DFT results

tin sesquioxide (Sn2O3) (R-3) / rev-vdW-DF2 / atomic volume 17.2 Å³ per atom
Rh3MoTi4 (P4/mmm) / PET-MAD-S 1.6 (machine-learned potential) / atomic volume 15.1 Å³ per atom
ZrV6Mn2 (C2/m) / SevenNet-l3i5 (machine-learned potential) / atomic volume 13.8 Å³ per atom
Al2S2Te (I41md) / B1WC / atomic volume 24.7 Å³ per atom
Bi3Sn2Cd2Sb (C2) / PET-MAD-S 1.6 (machine-learned potential) / atomic volume 37.3 Å³ per atom
InMgBa4 (P4/mmm) / DFT-r2SCAN / atomic volume 48.9 Å³ per atom
Pt2YLa (Amm2) / DFT-r2SCAN / atomic volume 23.7 Å³ per atom
ordered CuInSe1.75S0.25 (Imm2) / DFT-PBEsol / atomic volume 23.7 Å³ per atom
thallium(I) triiodide (TlI3) (Pnma) / PET-OMAD-S (machine-learned potential) / atomic volume 37.9 Å³ per atom
Ca3SeTe2 (P-3m1) / DFT-r2SCAN / atomic volume 30.3 Å³ per atom
PtCoNi6 (Pmm2) / EAM (force field) / atomic volume 11.1 Å³ per atom
TiRh3 (Pmmn) / DFT-PBEsol / atomic volume 13.9 Å³ per atom [experiment: TiRh3 (Pm-3m): volume = 13.96 Å³/atom (diffraction)]
ordered Mo1.5W0.5S3 (Pm) / DFT-r2SCAN / atomic volume 16.7 Å³ per atom
Sc6Te2Se (C2/m) / PET-MAD-S 1.6 (machine-learned potential) / atomic volume 22.8 Å³ per atom
Nb2PtS6 (C2/m) / r2SCAN+D3(BJ) / atomic volume 19.2 Å³ per atom
ordered Sb2Se1.5Te1.5 (Immm) / PET-OMAD-S (machine-learned potential) / atomic volume 27.9 Å³ per atom
ordered Mg0.5Cd0.5S (Cm) / vdW-DF-cx / atomic volume 24.3 Å³ per atom
Sr2TiPtO6 (I4/m) / DFT-PBEsol / atomic volume 11.9 Å³ per atom
Pb2Fe3Ge (P-6m2) / PET-OMat-S (machine-learned potential) / atomic volume 18.1 Å³ per atom
YNi4Sn6 (I-42m) / PET-OMat-S (machine-learned potential) / atomic volume 19.9 Å³ per atom
InCs3Br4 (I4/mmm) / DFT-HSE06 / atomic volume 46.6 Å³ per atom
zinc blende cadmium selenide / PET-OMat-S (machine-learned potential) / atomic volume 29.9 Å³ per atom [experiment: CdSe (P63mc): volume = 28.05 Å³/atom (diffraction)]
Ta2V4FeIr (Pm) / PET-OMat-S (machine-learned potential) / atomic volume 14.5 Å³ per atom
ordered Zr0.25Ti0.75NiGe (P-43m) / DFT-PBEsol / atomic volume 15.1 Å³ per atom